Crystal	Symmetry	System	Method	Remark	Result	expt.
potassium hexachlorotantalate(IV)	Fm-3m, No. 225	-	GGA-PBEsol	-	heat of formation -1.67 eV per atom	formation enthalpy = -1684 kJ/mol (powder, 298.15 K, National Bureau of Standards evaluation of thermochemical measurements)
TiPd	Pm-3m, No. 221	at 16 GPa	SevenNet-l3i5 (machine-learned potential)	-	second-order elastic constant C11 188.9 GPa; second-order elastic constant C12 230.4 GPa; second-order elastic constant C44 52.38 GPa	-
ScZrNi4Al2	P-6m2	-	HSE	-	second-order elastic constant C33 197.8 GPa; second-order elastic constant C44 39.93 GPa; Hill-averaged Poisson ratio 0.352; longitudinal wave speed cL in a polycrystal 5.753 km s⁻¹; polycrystalline shear wave velocity 2.748 km s⁻¹; ΘD (elastic) 378.1 K	-
PdCo2SiO4	Fmm2, No. 42	+3% biaxial strain in the (001) plane, other dimensions held	HSE	-	magnetic moment per atom 0.75 μ_B/atom	-
CoMn3Ta2	R-3m, No. 166	-	r²SCAN	-	spectral reflectance at 589 nm 60.49 %; refractive index at a wavelength of 589 nm 3.561; optical extinction coefficient at a wavelength of 589 nm 3.905; refractive index at a wavelength of 193 nm 1.295; optical extinction coefficient at a wavelength of 193 nm 2.494	-
AlAuZr2	I4/mmm, No. 139	-	SCAN+rVV10	-	atomic volume 18.8 A^3/atom	-
AuCu3-type Pd3Y	-	-	HSE	-	theoretical band gap 0.00 eV	band gap = 0 eV (a metal, no gap)
PbCdAg2S3Te	Cm, No. 8	-	HSE	doubtful	theoretical minimum vertical band gap 0.236 eV	-